DFT results

formula & symmetry & system & method & remark & result & observed \\
\hline
In8N2AsP3Sb2 & C2 & - & GGA-PBEsol & - & 589 nm reflectivity 36.43 %; n(589 nm) 3.465; absorption index k at 589 nm 1.367; n(193 nm) 1.145; absorption index k at 193 nm 2.296 & - \\
NbW4Mo5 & P4/mmm & - & MS-PBEl & - & 589 nm reflectivity 56.46 %; n(589 nm) 3.650; absorption index k at 589 nm 3.451; n(193 nm) 0.986; absorption index k at 193 nm 3.324 & - \\
PbIrBa & P4/nmm & - & OFR2 & - & 589 nm reflectivity 50.87 %; n(589 nm) 2.472; absorption index k at 589 nm 2.841; n(193 nm) 1.180; absorption index k at 193 nm 1.944 & - \\
graphite (C) & P63/mmc & +0.75% uniaxial strain along [1-100] & mTASK & - & 589 nm reflectivity 25.66 %; n(589 nm) 2.359; absorption index k at 589 nm 1.187; n(193 nm) 0.792; absorption index k at 193 nm 1.003 & unstrained C (graphite, P63/mmc): refractive index 2.5 (at 589 nm) \\
IrRu4V5 & P4/mmm & - & GGA-PBEsol & - & 589 nm reflectivity 62.94 %; n(589 nm) 4.566; absorption index k at 589 nm 4.279; n(193 nm) 0.785; absorption index k at 193 nm 2.745 & - \\
Al2Au2Ni2TiZr & P3m1 & - & GGA-PBEsol & - & 589 nm reflectivity 52.56 %; n(589 nm) 3.896; absorption index k at 589 nm 2.980; n(193 nm) 1.531; absorption index k at 193 nm 2.184 & - \\
SnGe5Se5Te & P2/m & P = 3 GPa & AM05 & - & 589 nm reflectivity 76.73 %; n(589 nm) 3.628; absorption index k at 589 nm 6.399; n(193 nm) 1.422; absorption index k at 193 nm 1.822 & - \\
GaHgIr2 & Pm-3m & - & r²SCAN & doubtful & 589 nm reflectivity 50.61 %; n(589 nm) 3.236; absorption index k at 589 nm 2.874; absorption index k at 193 nm 2.122 & - \\
Al2Cd5 & C2/c & - & GGA-PBEsol & - & 589 nm reflectivity 92.74 %; n(589 nm) 0.687; absorption index k at 589 nm 5.915; n(193 nm) 0.095; absorption index k at 193 nm 1.550 & - \\
Al2CrMo3C2 & P3m1 & [1-100]–[11-20] shear strain: +2.25% & r²SCAN & - & 589 nm reflectivity 41.14 %; n(589 nm) 2.917; absorption index k at 589 nm 2.116; n(193 nm) 2.091; absorption index k at 193 nm 2.837 & - \\
Al2NiSc & Cmcm & - & r²SCAN & - & 589 nm reflectivity 54.36 %; n(589 nm) 2.908; absorption index k at 589 nm 3.196; n(193 nm) 1.334; absorption index k at 193 nm 2.405 & - \\
L12 Pt3Ti & - & ε = -3% along [110], all other strain components zero & GGA-PBEsol & - & 589 nm reflectivity 59.00 %; n(589 nm) 5.030; absorption index k at 589 nm 3.565; n(193 nm) 1.204; absorption index k at 193 nm 1.856 & - \\
Cu2Ba2PAs & P-6m2 & - & OFR2 & - & 589 nm reflectivity 41.82 %; n(589 nm) 3.473; absorption index k at 589 nm 1.967; n(193 nm) 1.422; absorption index k at 193 nm 1.685 & - \\
MgHg3CdSe5 & Imm2 & P = 4.5 GPa & B3LYP & - & 589 nm reflectivity 24.54 %; n(589 nm) 2.881; absorption index k at 193 nm 1.503 & - \\
Al3Au2PtZr2Hf & Amm2 & - & OFR2 & - & 589 nm reflectivity 51.99 %; n(589 nm) 3.541; absorption index k at 589 nm 2.981; n(193 nm) 1.917; absorption index k at 193 nm 2.237 & - \\
orthorhombic PbO & - & uniaxial strain ∥ [010]: +2% & HSE06+BSE & - & 589 nm reflectivity 23.96 %; n(589 nm) 2.918 & unstrained PbO (Pbcm): refractive index 2.61 (mineral optics) \\